| crystal | symmetry | system | lab value | theory | remark | result |
|---|---|---|---|---|---|---|
| CaGaGeRh<sub>2</sub> | I4mm, #107 | Cd atom occupying a Ga lattice site, 1 in every 5 substituted | - | hybrid DFT (HSE06) | - | substitutional energy 1.66 eV |
| AlPtU | P-62m, #189 | neutral vacancy on the Pt sublattice (next to 6 Al and 3 U), 27-atom host supercell, chemical potentials taken from the elemental phases | - | DFT-PBEsol | - | defect formation energy 3.85 eV |
| hashemite (barium chromate) | - | - | volume = 15.38 Å³/atom (diffraction) | DFT-PBEsol | - | volume 15.0 Å^3/atom |
| WInOBr4 | P-1 | - | - | rev-vdW-DF2 | doubtful: it relaxed to a cell whose proportions differ from the given one's by over 8% | volume 25.8 Å^3/atom |
| LaZnAl2Si | I4mm | Sr substituting for La, 1 in 9 | - | hybrid DFT (HSE06) | - | substitutional energy 0.90 eV |
| Ba<sub>2</sub>Ga<sub>4</sub>PdZn<sub>3</sub> | P-4m2, #115 | - | - | hybrid DFT (HSE06) | - | DOS within ~0.4 eV of E<sub>F</sub> 0.390 states/eV per atom |
| AlGa<sub>2</sub>Ru<sub>3</sub>(010) surface | Cmmm, #65 | d<sub>slab</sub> = 6.3 Å | - | DFT-PBEsol | - | work function φ 4.72 eV |
| AgCuSnTe3 | P21/m | (010) surface, 6.4 Å film | - | DFT-PBEsol | - | surface energy 0.41 J/m2 |
| lithium aluminum selenide LiAlSe₂ | No. 122 | - | - | hybrid DFT (HSE06) | - | lattice parameter a 5.867 Å; c 10.78 Å |
| Cu<sub>2</sub>Sb<sub>3</sub>(10-11) surface | R-3c, #167 | d<sub>slab</sub> = 8.4 Å | - | DFT (LDA) | - | surface energy 0.87 J/m2 |
| Ca<sub>4</sub>GeS<sub>5</sub>(100) surface | I4, #79 | d<sub>slab</sub> = 8.9 Å | - | DFT-PBEsol | - | ionization potential 4.28 eV |
| CaPd<sub>4</sub>Sn<sub>2</sub>(101) surface | I4/mcm, #140 | d<sub>slab</sub> = 11.6 Å | - | optPBE-vdW | - | work function φ 4.31 eV |
| In<sub>3</sub>La<sub>3</sub>RhSn<sub>2</sub>(10-10) surface | P-62m, #189 | d<sub>slab</sub> = 13.3 Å | - | DFT (r2SCAN) | - | work function φ 3.14 eV |
| In2Ga3P5 | I-4m2 | (100) surface, 7.9 Å film | - | optB88-vdW | - | electron affinity 4.22 eV |
| Nb4V2CN5 | P3m1 | - | - | DFT (r2SCAN) | - | lattice parameter a 2.933 Å; c 16.21 Å |
| ordered W<sub>0.8</sub>Mo<sub>0.2</sub>S<sub>1.2</sub>Te<sub>0.8</sub> | Cm, #8 | nanosheet, 2 monolayers | - | MS0 | doubtful | electron affinity 3.51 eV |